DFT results

When a sheet of ZrSnSSe3 (+3.6% uniaxial strain along a shortest lattice vector) is calculated with HSE03 (remark: doubtful: the gap is so narrow that the bands may be crossed or inverted), the calculated smallest direct gap is 0.607 eV.

When orthorhombic K2CuAs [Cmcm] (3 GPa) is calculated with r2SCAN+D3(BJ), the calculated smallest direct gap is 1.426 eV.

When LiBO2 [P21/c] (-1% biaxial strain in the (001) plane) is calculated with PBEsol, the calculated smallest direct gap is 5.401 eV. Experiment gives unstrained LiBO2 (P21/c) an optical gap of 7.56 eV (vacuum-UV transmission cutoff).

We ran PBE on tetragonal HfTiGe2O8 [I-4m2] and found that its calculated smallest direct gap is 2.918 eV.

We ran r2SCAN+D3(BJ) on tetragonal AuCuBr2 [P-4m2] (at the lattice parameters of AgCuBr2) and found that its calculated smallest direct gap is 0.421 eV.

When tetragonal Pb2SSe [P4/mmm] (+3% axial strain along [001] at fixed cross-section) is calculated with BLYP, the calculated smallest direct gap is 0.654 eV. Experimentally, unstrained PbS0.5Se0.5 (alloy, Fm-3m) has a band gap of 0.33 eV (300 K).

When Hf2ZrS6 [P-3m1] is calculated with LDA, the calculated smallest direct gap is 1.330 eV.

When tetragonal InGaN2 [P-4m2] (+1% (001) biaxial strain) is calculated with HSE06@PBE, the calculated smallest direct gap is 1.330 eV. Experimentally, In0.5Ga0.5N (alloy, wurtzite, P63mc) has a band gap of 1.75 eV (film, 295 K, optical absorption).

We ran WC on orthorhombic SnGeSi2O8 [Imm2] and found that its calculated smallest direct gap is 2.538 eV.

When CdZnTe2 [P3m1] is calculated with rev-vdW-DF2, the calculated smallest direct gap is 0.457 eV.

We ran PBE0 on SnGeN2 [P21/c] and found that its calculated smallest direct gap is 2.974 eV.

When trigonal CdZn3Te4 [P3m1] (+1% uniaxial deformation along [0001]) is calculated with PBE, the calculated smallest direct gap is 0.754 eV.

When trigonal InGa3Se4 [P3m1] is calculated with LDA, the calculated smallest direct gap is 0.375 eV.

When 3C-germanium carbide (+2.4% uniaxial deformation along [111]) is calculated with HSE06+D3(BJ)-ATM, the calculated smallest direct gap is 3.921 eV.

When rhombohedral YInN2 [R-3m] is calculated with PBE, the calculated smallest direct gap is 1.677 eV.

When orthorhombic AgCuHgI4 [P222] (-2% (001) biaxial strain) is calculated with vdW-DF, the calculated smallest direct gap is 0.797 eV.